DFT results

According to PBE, a (110)-oriented surface of boron antimonide (#216) (7.5 Å film) has an electron affinity (EA) of 4.54 eV.

According to LAK, Au<sub>2</sub>AgPd<sub>5</sub>In<sub>2</sub> (#6) (remark: doubtful: it includes the strain energy of another functional's geometry) has an energy relative to the composition-weighted average of AuAg<sub>3</sub>In and AuPd<sub>3</sub>In in their R3m forms of -48.81 meV per atom.

According to PBE, Fe replacing Mn in MnAuSb (#216) (1 in 8) (remark: not the ground state) has an electronic density of states near the Fermi level (within about 0.4 eV) of 0.564 states/eV per atom, a spin polarisation in the vicinity of the Fermi level of -46.76 %, a total magnetization of the cell of 35.41 μ_B and a maximum spin magnetic moment on a single atom of 4.091 μ_B.

According to r2SCAN+D3(BJ), In<sub>6</sub>C<sub>3</sub>TeS<sub>2</sub> (#8) (remark: doubtful: it includes the strain energy of another functional's geometry) has a heat of formation of 0.18 eV atom⁻¹.

According to PET-OMat-S (machine-learned potential), RhCuAl2 (P4/mmm) has an elastic modulus C<sub>44</sub> of 97.99 GPa and a Poisson's ratio ν<sub>H</sub> in the Hill approximation of 0.336.

At the HSE06 level, a (11-20)-oriented surface of In<sub>3</sub>GaN<sub>3</sub>As (#156) (3.6 Å film) shows a computed bandgap of 2.24 eV.

According to r2SCAN+rVV10, Br substituting for S in TaWS2Se2 (P-6m2) (1 in 8) (remark: doubtful: it includes the strain energy of another functional's geometry) has a ΔE<sub>sub</sub> of 1.36 eV.

At the revTPSS level, a nanosheet of ordered SnS<sub>1.5</sub>Se<sub>0.5</sub> (#26) (2 layers) (remark: doubtful) shows an electron affinity (EA) of 5.54 eV.

At the r²SCAN level, YScAl<sub>2</sub>O<sub>6</sub> (#155) shows an average electron effective mass of 4.75 m_e.

According to HSE06@PBE, a (11-20)-oriented surface of ordered Cs<sub>0.5</sub>Rb<sub>0.5</sub>I (#166) (13.5 Å film) has a computed lowest direct bandgap of 4.263 eV.

At the PBE level, a slab model of the (100) surface of nickel monosilicide (about 10 Å thick, with Al for the outermost Si) shows a work function φ of 4.13 eV.

At the r²SCAN level, the (010) surface of Ge2BiSbTe5 (Cm) (12.1 Å film) shows an average nearest-neighbor distance of 2.789 angstrom, a slab thickness d between the centres of the outermost atoms of 9.743 angstrom and a minimum interatomic distance of 2.717 angstrom.

According to PBEsol, HfTiGa2As2 (C2) has an a-axis length of 5.103 angstrom, a unit-cell parameter b of 8.652 angstrom, a cell length c of 5.144 angstrom, a mass per unit volume of 8.670 g/cc, an average nearest-neighbor distance of 2.667 angstrom and a cell angle beta (conventional cell) of 119.6 °.

According to PBE, ε-triiron nitride has an electronic density of states near the Fermi level (within about 0.4 eV) of 0.860 states/eV per atom, a spin polarisation in the vicinity of the Fermi level of -43.83 % and a maximum spin magnetic moment on a single atom of 2.083 μ_B. In experiments on Fe3N (P6322), the ordered moment is 2 μB (powder, for Fe, SQUID magnetometry).

According to r2SCAN+D3(BJ), LiMg<sub>7</sub> (#187) has an electronic density of states near the Fermi level (within about 0.4 eV) of 0.330 states/eV per atom.

According to LDA, a (11-20)-oriented surface of BeZn<sub>3</sub>S<sub>3</sub>Se (#160) (9.4 Å film) has an electron affinity (EA) of 3.49 eV.

According to HSE06@PBE, Cl replacing Te (site 3 of 4) in MoTe<sub>4</sub>Br (#2) (1 in 16) (remark: doubtful) has a computed largest energy gap near the Fermi level of 0.688 eV and a total magnetization of the cell of 1 μ_B.

At the PBEsol level, a neutral O vacancy (site 3 of 3) in a sheet of HfZrO3Te (24-atom cell) (remark: doubtful) shows an ionization potential of 4.52 eV.

At the LDA level, a (10-10)-oriented surface of VMoN<sub>2</sub> (#194) (12.1 Å film) shows an electronic density of states near the Fermi level (within about 0.2 eV) of 0.476 states/eV per atom.

According to r²SCAN, Mn replacing Zn (site 2 of 2) in CdHgZn<sub>2</sub>S<sub>4</sub> (#156) (1 in 8) has a ΔE<sub>sub</sub> of -0.35 eV.

According to PBEsol, a neutral Li monovacancy in NaLiY<sub>2</sub>Se<sub>4</sub> (#12) (32-atom cell) has a mean radial displacement of the defect's first coordination shell (positive outward) of 0.043 angstrom and a maximum host-atom displacement Δr<sub>max</sub> of 0.061 angstrom.

According to optB88-vdW, a (11-20)-oriented surface of ordered PbTe<sub>0.5</sub>S<sub>0.5</sub> (#166) (8.7 Å film) has an ionization potential of 4.72 eV.

At the PBEsol level, Al replacing Si in zinc metasilicate (#155) (1 in 8) shows an a-axis length of 4.919 angstrom, a cell length c of 12.84 angstrom, a ⟨d<sub>NN</sub>⟩ (dopant site, 6-fold coordination) of 1.919 angstrom and a relative variation of the volume per atom of 0.650 %.

At the r²SCAN level, a nanosheet of platinum ditelluride shows an ionization potential of 5.00 eV.

According to LDA, a (110)-oriented surface of Li<sub>2</sub>GaPTe (#123) (7.6 Å film) (remark: doubtful) has an electronic density of states near the Fermi level (within about 0.2 eV) of 0.396 states/eV per atom.

According to LAK, rock-salt lead selenide has a computed lowest direct bandgap of 1.065 eV. When PbSe (Fm-3m) is measured, the smallest direct gap is 0.29 eV (rocksalt, 300 K).

According to PBEsol, Zr<sub>8</sub>CN<sub>7</sub> (#2) has an electronic density of states near the Fermi level (within about 0.4 eV) of 0.312 states/eV per atom.

According to PBEsol+D3(BJ), cuprous oxide (#224) has a computed largest energy gap near the Fermi level of 0.556 eV and a computed HOMO-LUMO gap of 0.556 eV. As measured, Cu2O (Pn-3m) has a band gap of 2.17 eV (300 K, direct).

According to PBEsol, Ag substituting for Ru in RuPt (R-3m) (under +1% of biaxial strain in the (0001) plane ({111} on the underlying cubic axes), 1 in 16) has an electronic density of states near the Fermi level (within about 0.4 eV) of 1.251 states/eV per atom.

At the PBEsol level, ordered Cd<sub>0.75</sub>Zn<sub>0.25</sub>Se (#8) shows a softest optical mode frequency at q = 0 (negative if unstable) of 34.42 cm^-1.

At the PBEsol level, RuCoPtNi (#99) (remark: without LO-TO splitting) shows a highest optical phonon frequency at Γ of 264 cm^-1.

At the PBE level, Ga4Al2P3Sb3 (Cm) shows a mean nearest-neighbour (NN) distance of antimony for a coordination number of 4 of 2.638 angstrom.